- Sr3MgCo2O6 [C2]: rigid-ion Morse (force field) (remark: not the ground state) G_VRH 22.39 GPa, E_VRH 61.31 GPa, maximum zone-centre phonon frequency ω_max of the modelled cell 659.0 1/cm, E_mix (ref. SrMgO2 and SrCoO2, both P3121) 0.005 meV per atom, νH 0.369, longitudinal wave velocity of the polycrystalline aggregate 4.941 km s⁻¹
- MoSi2-type HfPd2: DFT (PBEsol) lowest Γ-point phonon frequency excluding acoustic modes (imaginary reported as negative) 136.6 1/cm
- TaNb3P4O4 [Cm]: r2SCAN meta-GGA (remark: without LO-TO splitting) highest phonon wavenumber at q = 0 (without LO–TO splitting) 760 1/cm
- Ti3Te4 [R-3m]: PBEsol+DMFT largest lasting magnetic moment of any d shell in the paramagnetic regime 1.329 μB, largest equal-time local magnetic moment of any d shell 2.011 μB, quasiparticle mass enhancement factor m*/mb 1.920
- Ru4Ni3PdP4 [P-43m]: r2SCAN meta-GGA maximum zone-centre phonon frequency ω_max of the modelled cell 460.7 1/cm, E_mix (ref. RuPdP and RuNiP, both F-43m) 15.06 meV per atom
- CrAl [Pm-3m]: BEEF-vdW (remark: not the ground state) density of states N(E) averaged over approximately EF ± 0.2 eV 0.459 states/eV per atom, average electron speed at the Fermi level 3.922 10⁵ m/s, spin polarization P close to the Fermi level -37.07 %, largest on-site spin moment 2.511 μB
- LiYAg2P2 [P-3m1]: DFT (PBEsol) bulk elastic modulus 90 GPa
- Ag2AsPN4 [I-4]: RPA@r2SCAN E_mix (ref. AgPN2 and AgAsN2, both I-42d) 6.103 meV per atom
- Ta2NbWC2 [P3m1]: MS-B86bl mean atomic volume 13.5 A^3/atom
- rosiaite-type CaSb2O6: DFT (PBEsol) directional harmonic mean hole mass ⟨1/mh*⟩⁻¹ 3.247 m_0
- ordered Zr0.5Ti0.5Zn2 [F-43m]: DFT-LDA mean atomic volume 14.8 A^3/atom
- CdY2Ag [P4/mmm]: r2SCAN meta-GGA (remark: without LO-TO splitting) highest phonon wavenumber at q = 0 (without LO–TO splitting) 145 1/cm
- MgHfRh4Zn2 [P4/mmm]: r2SCAN meta-GGA mean atomic volume 14.5 A^3/atom
- In2AsBi [I-42d]: LC-ωPBE mean atomic volume 30.6 A^3/atom
- BaO [F-43m]: DFT-LDA (remark: without LO-TO splitting) highest phonon wavenumber at q = 0 (without LO–TO splitting) 288 1/cm; vs measured: BaO (Fm-3m): highest zone-centre phonon 146 cm⁻¹ (infrared TO mode)
- Ta8Ag [I4/mmm]: PET-OMat-S (machine-learned potential) heat of formation 0.08 eV atom⁻¹